First-principles data

argutite (GeO2) ((001)-plane biaxial strain: +1.5%) was studied in DFT (PBE) (remark: without LO-TO splitting), where its maximum zone-center phonon frequency (no LO-TO splitting) equals 762 cm⁻¹. In the lab, unstrained GeO2 (rutile, P42/mnm) shows a highest zone-centre phonon of 870 cm⁻¹ (B2g Raman).

Within DFT (PBEsol), SiGe (space group I-4m2) (-0.8% biaxial strain in the (001) plane) (remark: without LO-TO splitting) is found to have a maximum zone-center phonon frequency (no LO-TO splitting) of 476 cm⁻¹. In experiments on Si0.5Ge0.5 (diamond-type random alloy, Fd-3m), the highest zone-centre phonon is 490 cm⁻¹ (film, 300 K, Raman scattering).

Within PET-OMat-S (machine-learned potential), CuPt-type InGaP2 (uniaxial ε_[0001] = +1.5%, ε_⊥ = 0) (remark: without LO-TO splitting) is found to have a maximum zone-center phonon frequency (no LO-TO splitting) of 327 cm⁻¹. In the lab, unstrained InGaP2 (alloy, F-43m) shows a highest zone-centre phonon of 372 cm⁻¹ (infrared transmission).

Within DFT (r2SCAN), VN (space group P63/mmc) (remark: without LO-TO splitting) is found to have a maximum zone-center phonon frequency (no LO-TO splitting) of 715 cm⁻¹.

WPt3Si4 (space group Pm) was studied in PET-OMAD-S (machine-learned potential) (remark: without LO-TO splitting), where its maximum zone-center phonon frequency (no LO-TO splitting) equals 411 cm⁻¹.

ZrAgZnC2 (space group I-4m2) (at 1.5 gigapascals) was studied in MACE-MPA-0 (machine-learned potential) (remark: without LO-TO splitting), where its maximum zone-center phonon frequency (no LO-TO splitting) equals 497 cm⁻¹.

BaCa2Bi2 (space group P-3m1) was studied in DFT (LDA) (remark: without LO-TO splitting), where its maximum zone-center phonon frequency (no LO-TO splitting) equals 177 cm⁻¹.

Within DFT (r2SCAN), Th2Tl (space group I4/mcm) (remark: without LO-TO splitting) is found to have a maximum zone-center phonon frequency (no LO-TO splitting) of 126 cm⁻¹.

Hf3InN4 (space group Pm-3m) was studied in PET-OMat-S (machine-learned potential) (remark: without LO-TO splitting), where its maximum zone-center phonon frequency (no LO-TO splitting) equals 473 cm⁻¹.

Within SevenNet-0 (machine-learned potential), AlAu (space group R-3m) (remark: without LO-TO splitting) is found to have a maximum zone-center phonon frequency (no LO-TO splitting) of 240 cm⁻¹.

Within PET-OMat-S (machine-learned potential), In3Ga3PAs5 (space group Pmm2) (remark: without LO-TO splitting) is found to have a maximum zone-center phonon frequency (no LO-TO splitting) of 311 cm⁻¹.

HfMoTiO6 (space group Imm2) was studied in MACE-MPA-0 (machine-learned potential) (remark: without LO-TO splitting), where its maximum zone-center phonon frequency (no LO-TO splitting) equals 629 cm⁻¹.

Within MACE-MPA-0+D3(BJ) (machine-learned potential), Ga2TeSe (space group P-3m1) (-1.2% uniaxial strain along [0001]) (remark: without LO-TO splitting) is found to have a maximum zone-center phonon frequency (no LO-TO splitting) of 273 cm⁻¹.

SrZrCu4Si4 (space group P4mm) was studied in SevenNet-l3i5 (machine-learned potential) (remark: without LO-TO splitting), where its maximum zone-center phonon frequency (no LO-TO splitting) equals 351 cm⁻¹.

Within SevenNet-l3i5 (machine-learned potential), Bi2RuAlO6 (space group P4/mmm) (remark: without LO-TO splitting) is found to have a maximum zone-center phonon frequency (no LO-TO splitting) of 772 cm⁻¹.

Within DFT (LDA), rutile SnO2 (space group P42/mnm) ((001)-plane biaxial strain: -0.8%) (remark: without LO-TO splitting) is found to have a maximum zone-center phonon frequency (no LO-TO splitting) of 763 cm⁻¹. Experimentally, unstrained SnO2 (rutile, P42/mnm) has a highest zone-centre phonon of 782 cm⁻¹ (single crystal, B2g).